DFT results

HfZr$_{2}$S$_{2}$Te$_{4}$ [Cm], -1.2% biaxial strain in the (001) plane
functional: rev-vdW-DF2
volume per atom: 27.3 Å³ per atom

Ti$_{2}$CrCoPt$_{2}$Al$_{2}$ [Pmmm], -0.75% uniaxial strain along [100]
functional: DFT (PBEsol)
distance from Al to its farthest first-shell neighbor: 3.127 Å
mean transverse strain ε$_{trans}$: 0.272 %

CdGaBiTe [R3m]
functional: r2SCAN meta-GGA
volume per atom: 33.6 Å³ per atom

Cu$_{2}$ZnSiS$_{4}$ [Pmn2$_{1}$], +0.75% uniaxial strain along [001]
functional: HSE06 hybrid DFT
distance from Zn to its farthest first-shell neighbor: 2.383 Å

Ruddlesden-Popper Ba$_{2}$ZrO$_{4}$ [I4/mmm]
functional: DFT-LDA
volume per atom: 16.2 Å³ per atom
experimental value: volume 17.16 Å³/atom (diffraction)

PtPd$_{2}$Au [P4/mmm], +2% biaxial strain in the (001) plane
functional: WC
DOS within ~0.2 eV of E$_{F}$: 1.504 states/eV per atom
mean Fermi speed: 2.639 10⁵ m/s

SrCaAu$_{2}$Si$_{2}$ [P-3m1]
functional: OFR2
DOS within ~0.2 eV of E$_{F}$: 0.659 states/eV per atom

LaY3Ge2Mo2O16 [C2], +3% biaxial strain in the (010) plane
functional: r2SCAN meta-GGA
remark: doubtful
electron effective mass: 2.89 m0

AlSBr [P2$_{1}$/m]
functional: evGW0@PBEsol
computed minimum direct band gap: 5.657 eV

NpAlGa [P3m1]
functional: DFT (PBEsol)
density ρ: 10.30 g/cc
average nearest-neighbor distance ⟨d$_{NN}$⟩: 2.733 Å
cell length a: 4.740 Å
length of lattice vector c: 11.06 Å

CoPt$_{2}$ [Immm], spins 90° spiral
functional: AM05
net magnetization: 0.00 μ_B/atom

orthorhombic VFeAs₂ [Pmc2₁]
functional: MACE-MPA-0 (machine-learned potential)
volume per atom: 14.4 Å³ per atom

VNO$_{2}$F$_{6}$ [Cmmm], at 2 GPa
functional: DD-r2SCANH
computed minimum direct band gap: 7.496 eV

K2HfRuO6 [Fm-3m]
functional: PBEsol+DMFT
computed E$_{g}$: 0.00 eV

Ta4Ru [I4/m]
functional: DFT (PBEsol)
softest optical mode frequency at q = 0 (negative if unstable): 130.8 cm-1

NbS [P-6m2], -2% biaxial strain in the (10-10) plane
functional: PBEsol+DMFT
computed E$_{g}$: 0.00 eV

UCuP$_{2}$ [P4/nmm]
functional: HISS
computed E$_{g}$: 0.00 eV

RhSi [C2/m]
functional: r2SCAN meta-GGA
volume per atom: 13.0 Å³ per atom
experimental value: RhSi (P21/c): volume 13.04 Å³/atom (diffraction)

SbGaS$_{3}$ [R3m]
functional: N12
computed E$_{g}$: 0.72 eV

TaWSi$_{3}$C$_{5}$ [P3m1]
functional: PET-OMat-S (machine-learned potential)
bulk modulus B: 204 GPa

rock salt InAs, at 3 GPa
functional: HSE06 hybrid DFT
volume per atom: 22.0 Å³ per atom
experimental value: InAs (F-43m) at ambient pressure: volume 27.79 Å³/atom (diffraction)

ZrPo [P6$_{3}$/mmc], +1.5% uniaxial strain along [1-100], other dimensions held
functional: DFT-LDA
remark: without LO-TO splitting
maximum zone-center phonon frequency (no LO-TO splitting): 169 cm-1

Cu2Se3 [R-3m]
functional: rVV10
DOS within ~0.2 eV of E$_{F}$: 0.613 states/eV per atom

half-Heusler YNiBi [F-43m], -2% biaxial strain in the (001) plane
functional: optB88-vdW
volume per atom: 22.0 Å³ per atom